Ca3Ga3TaSi2O14 [P321] was studied in SCAN, where its unit-cell parameter a equals 8.087 Å and its c equals 4.968 Å. When it is measured, a = 8.098, c = 4.977 Å (single crystal, 100 K, single-crystal X-ray diffraction).